{"formula": "LiHB2O4", "sg": "Pc", "xc": "r2SCAN", "volume [Å³ per atom]": 7.1}
{"formula": "CuAu-ordered Ga2SbAs", "sg": "P-4m2", "xc": "r2SCAN+rVV10", "volume [Å³ per atom]": 25.4}
{"formula": "KAgPtF₆", "sg": "F-43m", "xc": "r2SCAN", "volume [Å³ per atom]": 14.4}
{"formula": "Cs₃Cu₄O₈", "sg": "P-1", "xc": "r2SCAN", "volume [Å³ per atom]": 18.8}
{"formula": "ZrTi₂Si₆", "sg": "Cmcm", "xc": "r2SCAN", "volume [Å³ per atom]": 15.1}
{"formula": "c-sodium tetraselenophosphate", "xc": "PBE", "volume [Å³ per atom]": 25.2}
{"formula": "BaLaAgS3", "sg": "Cmcm", "xc": "r2SCAN+rVV10", "volume [Å³ per atom]": 25.9}
{"formula": "USb₂ (uranium diantimonide)", "sg": "P4/nmm", "experimental value": "volume = 26.59 Å³/atom (diffraction)", "xc": "r2SCAN", "volume [Å³ per atom]": 28.0}
{"formula": "K₁₀I₉", "sg": "C2/m", "xc": "r2SCAN+rVV10", "volume [Å³ per atom]": 45.0}
{"formula": "KRh₂As₂", "sg": "I4/mmm", "xc": "r2SCAN+rVV10", "volume [Å³ per atom]": 20.9}
{"formula": "cubic magnesium hexafluorozirconate", "xc": "PBE0", "volume [Å³ per atom]": 15.9}
{"formula": "ZrNbNi₄Si₄", "sg": "P4/mmm", "xc": "r2SCAN", "volume [Å³ per atom]": 13.2}
{"formula": "KMgPO₄ (potassium magnesium phosphate)", "sg": "I-4", "xc": "HSE06", "volume [Å³ per atom]": 15.8}
{"formula": "TiBe₂Si₂", "sg": "I4/mmm", "xc": "PBE", "volume [Å³ per atom]": 12.7}
{"formula": "Cs₂NaTiF₆", "sg": "R-3m", "experimental value": "Cs2NaTiF6 (P-3m1): volume = 17.47 Å³/atom (diffraction)", "xc": "PBE", "volume [Å³ per atom]": 18.5}
{"formula": "stibivanite (VSb₂O₅)", "sg": "C2/c", "experimental value": "volume = 14.76 Å³/atom (diffraction)", "xc": "r2SCAN+U", "volume [Å³ per atom]": 15.1}
{"formula": "ZnHfN₂", "sg": "P3m1", "xc": "r2SCAN", "volume [Å³ per atom]": 12.1}
{"formula": "Mg₂BeN₂", "sg": "P2₁/c", "xc": "r2SCAN", "volume [Å³ per atom]": 10.5}
{"formula": "TlNpO₃", "sg": "P4/mbm", "xc": "r2SCAN", "volume [Å³ per atom]": 16.4}
{"formula": "Mg₂Ti₃N₅", "sg": "I4₁/a", "xc": "r2SCAN", "volume [Å³ per atom]": 9.6}
{"formula": "K₃Cu₃P₂", "sg": "R-3m", "experimental value": "volume = 23.53 Å³/atom (diffraction)", "xc": "r2SCAN", "volume [Å³ per atom]": 23.1}
{"formula": "KSi₂O₄Cl", "sg": "R-3m", "xc": "r2SCAN+rVV10", "volume [Å³ per atom]": 19.5}
{"formula": "AsCl₇", "sg": "R3m", "xc": "r2SCAN+rVV10", "volume [Å³ per atom]": 46.2}
{"formula": "Ca₇La₂Os", "sg": "P-6m2", "xc": "r2SCAN", "volume [Å³ per atom]": 40.8}
{"formula": "KCo₂Sb₂", "sg": "I4/mmm", "xc": "PBEsol", "volume [Å³ per atom]": 22.4}
{"formula": "Fr₅Pb₂F₉", "sg": "R32", "xc": "r2SCAN", "volume [Å³ per atom]": 27.4}
{"formula": "LiSiB", "sg": "F-43m", "xc": "HSE06", "volume [Å³ per atom]": 10.3}
{"formula": "Li₃NbS₄", "sg": "P-43m", "xc": "r2SCAN+rVV10", "volume [Å³ per atom]": 26.9}
{"formula": "BaAl₂Si₂", "sg": "I4/mmm", "experimental value": "BaAl2Si2 (Pnma): volume = 23.17 Å³/atom (90 K, diffraction)", "xc": "r2SCAN", "volume [Å³ per atom]": 23.0}
{"formula": "KCaP", "sg": "P4/nmm", "xc": "HSE06", "volume [Å³ per atom]": 31.4}
{"formula": "Cs₂ReCl₆ (cesium hexachlororhenate)", "sg": "Fm-3m", "experimental value": "volume = 29.96 Å³/atom (diffraction)", "xc": "r2SCAN+rVV10", "volume [Å³ per atom]": 29.2}
{"formula": "Na3(BF4)I2", "sg": "P21", "xc": "PBE", "volume [Å³ per atom]": 22.3}